1. fcc Pd: optB86b-vdW density of states N(E) averaged over approximately EF ± 0.2 eV 2.164 states/eV per atom, avg. Fermi velocity vF 2.841 10⁵ m/s, GH 46.53 GPa, Hill Young's modulus EH 129.0 GPa, single-crystal elastic constant C11 221.0 GPa, single-crystal elastic constant C12 171.5 GPa; vs measured: shear modulus 48 GPa (polycrystal, 298 K), Young's modulus 113 GPa (291 K), C11 227.1 GPa (single crystal, 300 K), C12 176 GPa (cubic, single crystal)
2. Ni3Cu3Sn2 (Amm2), -0.75% biaxial strain in the (001) plane: PBEsol density of states N(E) averaged over approximately EF ± 0.2 eV 0.512 states/eV per atom, E(ε) − E(0) 1.237 meV/atom, average in-plane normal stress (+ tensile, − compressive) -1.841 GPa
3. rock-salt VN (Fm-3m): MS2 density of states N(E) averaged over approximately EF ± 0.2 eV 0.816 states/eV per atom, avg. Fermi velocity vF 4.356 10⁵ m/s
4. L10 PtZn, +1% biaxial strain in the (001) plane: PBE density of states N(E) averaged over approximately EF ± 0.2 eV 0.217 states/eV per atom, avg. Fermi velocity vF 10.81 10⁵ m/s, E(ε) − E(0) 0.740 meV/atom, average in-plane normal stress (+ tensile, − compressive) 1.256 GPa
5. NiFeSe2 (P-4m2): rev-vdW-DF2 (remark: not the ground state) density of states N(E) averaged over approximately EF ± 0.2 eV 0.877 states/eV per atom, avg. Fermi velocity vF 2.437 10⁵ m/s, spin polarization near the Fermi level 49.18 %, highest spin magnetic moment among all atomic sites 1.343 μB
6. BaNiS2 (P4/nmm): PBEsol density of states N(E) averaged over approximately EF ± 0.2 eV 0.503 states/eV per atom
7. Ni (Fm-3m), -1.5% biaxial strain in the (111) plane: PBEsol density of states N(E) averaged over approximately EF ± 0.2 eV 1.604 states/eV per atom, avg. Fermi velocity vF 2.884 10⁵ m/s, spin polarization near the Fermi level -79.24 %, highest spin magnetic moment among all atomic sites 0.612 μB, E(ε) − E(0) 7.607 meV/atom, average in-plane normal stress (+ tensile, − compressive) -7.947 GPa; vs measured: unstrained Ni (Fm-3m): ordered moment 0.62 μB (for Ni, neutron scattering)
8. MnCo4Ni3 (P-4m2), -3% biaxial strain in the (100) plane: PBEsol density of states N(E) averaged over approximately EF ± 0.2 eV 0.988 states/eV per atom, spin polarization near the Fermi level -17.90 %, highest spin magnetic moment among all atomic sites 2.859 μB, E(ε) − E(0) 18.41 meV/atom, average in-plane normal stress (+ tensile, − compressive) -9.943 GPa
9. W2MoCrN4 (P-3m1): r2SCAN (remark: doubtful: the average over energy may be far from the value at the Fermi level itself, and can even change the other way) density of states N(E) averaged over approximately EF ± 0.2 eV 0.435 states/eV per atom
10. IrNi3GeSi3 (Pm), +1.5% biaxial strain in the (001) plane: optB86b-vdW density of states N(E) averaged over approximately EF ± 0.2 eV 0.289 states/eV per atom
11. Rh3Al4 (Cm): WC density of states N(E) averaged over approximately EF ± 0.2 eV 0.373 states/eV per atom
12. MnMoGe2 (P2_1): LDA density of states N(E) averaged over approximately EF ± 0.2 eV 0.707 states/eV per atom, spin polarization near the Fermi level 2.96 %, highest spin magnetic moment among all atomic sites 2.246 μB